Crystal & Symmetry & Case & experiment & Method & Remark & Result \\
\hline
orthorhombic ordered Ge0.5Si0.5O2 & Pmn2_1 & (100) face, 7.0 Å thick & - & DFT-PBEsol & - & surface energy σ 2.53 J/m^2 \\
Al6P2As3Sb & Cm & (010) surface, 18.2 Å film & - & DFT-PBE & - & valence band maximum below the vacuum level 5.12 eV \\
Ga2NAs & P3m1 & Ge substituting for As (site 1 of 4), 25% Ge & - & DFT-PBE & - & DOS near E_F (about ±0.4 eV) 0.147 states/eV per atom \\
tetragonal AgInS2 & - & - & band gap 1.9 eV (chalcopyrite, direct, at unspecified low temperature, electroreflectance) & HSE06@PBE & - & theoretical minimum direct energy gap 1.430 eV \\
2H-SnS2 & - & free-standing 2D crystal, layer count 2 & - & DFT (LDA) & - & reciprocal of the direction-averaged inverse hole effective mass 0.415 m_0 \\
PtCu2 & P-3m1 & (11-20) surface, 6.7 Å film & - & DFT (LDA) & - & DOS near E_F (about ±0.2 eV) 0.643 states/eV per atom \\
Cd4IBr5Cl2 & - & free-standing 2D crystal & - & DFT-r2SCAN & doubtful: the cell and its end members may not have kept one structure & alloy formation energy referenced to the corresponding Cd2I3Cl and Cd2Br3Cl sheets 0.747 meV per atom \\
In2PAs & P3m1 & - & - & revPBE & - & theoretical electronic band gap 0.27 eV \\
monoclinic HfPtS4 & C2/m & free-standing 2D crystal, layer count 2 & - & PET-OMat-S+D3(BJ) (machine-learned potential) & - & cleaving energy 0.42 J/m^2 \\
tetragonal YB2C2 & P4/mbm & neutral B-site vacancy, simulation box of 40 atoms & - & DFT-r2SCAN & - & DOS near E_F (about ±0.4 eV) 0.130 states/eV per atom \\
rhombohedral ScAlO3 & R3c & Ge replacing Al, substitution level 1/8 & - & DFT-r2SCAN & - & a-axis length 5.109 angstrom; c 13.32 angstrom; average nearest-neighbor distance at the 6-coordinate dopant site 2.054 angstrom; ΔV_atom/V_atom 2.734 % \\
zinc blende CdO & - & (110) face, 14.6 Å thick & bulk CdO (Fm-3m): band gap 0.8 eV & DFT-PBE & - & theoretical electronic band gap 0.36 eV \\
orthorhombic ordered W0.25Mo0.75S2 & Pmm2 & neutral W-on-Mo antisite defect (site 1 of 3), 24-atom host supercell, chemical potentials taken from the elemental phases & - & vdW-DF-cx & doubtful: it includes the strain energy of another functional's geometry & defect formation energy 0.24 eV \\
trigonal ordered Sn0.125Ge0.625Si0.25 & P3m1 & neutral Si-on-Ge antisite defect (site 5 of 5), 32-atom host supercell, chemical potentials taken from the elemental phases & - & SevenNet-l3i5 (machine-learned potential) & - & defect formation energy 0.26 eV \\
hexagonal NbS2 & P6_3/mmc & - & - & PBE+D3(BJ) & - & average volume per atom 18.1 A^3/atom \\
rhombohedral Ti2CN & R-3m & - & - & DFT (LDA) & - & DOS near E_F (about ±0.4 eV) 0.322 states/eV per atom \\